Calculated properties

DFT-PBEsol run on InAlO3 (Cm) finished: formation energy from the elements = -2.2 eV/atom
DFT (r2SCAN) run on tetragonal ordered InAs₀.₆Sb₀.₄ (I4̄m2, no. 119), (100) surface plane, 4.4 Å film finished: ⟨dNN⟩ = 2.656 angstrom, separation of the film's two opposite outermost atomic planes = 3.385 angstrom, shortest nearest-neighbor distance = 2.587 angstrom
DFT (r2SCAN) run on rhombohedral Zn₃Al₂S₆ (R3, no. 146), P substituting for S (site 4 of 4), 4.17% P finished: total magnetization of the cell = 0.998 Bohr magnetons, highest spin moment of any atom = 0.182 Bohr magnetons
DFT-PBE run on Pd (Fm-3m) finished: arithmetic mean of the Voigt and Reuss shear moduli = 42.19 GPa, Hill Young's modulus EH = 116.8 GPa, elastic stiffness constant C11 = 199.8 GPa, elastic stiffness constant C12 = 153.7 GPa, elastic stiffness constant C44 = 63.18 GPa, νH = 0.385; vs observed: shear modulus = 43 GPa (polycrystal, 298 K, coarse-grained, ultrasonic), Young's modulus = 123 GPa (fcc), C11 = 234.1 GPa (0 K, low-temperature limit), C12 = 177.1 GPa (single crystal, 293 K, ultrasonic), C44 = 71.73 GPa (fcc, single crystal, 300 K, adiabatic), Poisson's ratio = 0.375
DFT (r2SCAN) run on InGa2As3 (Pm), neutral O interstitial, 24-atom cell, from the pure elements finished: formation energy = -1.0 eV
SCAN run on orthorhombic CsI₃ (Pnma, no. 62), (010) surface plane, 13.6 Å film finished: calculated lowest direct band-gap energy E_dir = 2.151 eV; vs observed: bulk CsI3 (Pnma): band gap = 1.79 eV (single crystal)
MACE-MPA-0 (machine-learned potential) run on InCu3O2 (R-3m), (0001) surface, 13.1 Å film finished: E_surf = 0.1 J m-2
DFT (LDA) run on tetragonal ordered Zr₀.₅Ti₀.₅O₂ (I4̄m2, no. 119), Sc substituting for Ti, under -1% of biaxial strain in the (001) plane, 1 in 5 finished: lattice parameter a = 3.822 angstrom, unit cell dimension c = 10.29 angstrom, mean dopant-site bond length (CN = 6) = 2.056 angstrom, change in average atomic volume = 1.182 %
DFT-PBEsol run on trigonal ScInGaN₃ (P3m1, no. 156) finished: hole effective mass (harmonic mean over directions) = 0.649 m_e, arithmetic mean of the Voigt and Reuss shear moduli = 104.7 GPa, Hill Young's modulus EH = 268.1 GPa, elastic stiffness constant C11 = 374.3 GPa, elastic stiffness constant C12 = 140.4 GPa
DFT-PBE run on alpha-GeTe (R3m, no. 160) (remark: doubtful: it includes the strain energy of another functional's geometry) finished: formation energy from the elements = -0.1 eV/atom; vs observed: formation enthalpy = -7.8 kcal/mol (298 K)
DFT (r2SCAN) run on monoclinic ordered Si₀.₈₇₅Ge₀.₁₂₅ (Cm, no. 8), neutral Si vacancy (site 5 of 7), 32-atom cell (remark: doubtful: the cell, or its vacuum, may be too small for this result) finished: average outward displacement of the defect's nearest neighbors = 0.206 angstrom, largest displacement of a host atom = 0.828 angstrom
DFT (r2SCAN) run on rhombohedral ordered Ta₀.₅Nb₀.₅C (R3̄m, no. 166) finished: atomic volume = 11 A^3/atom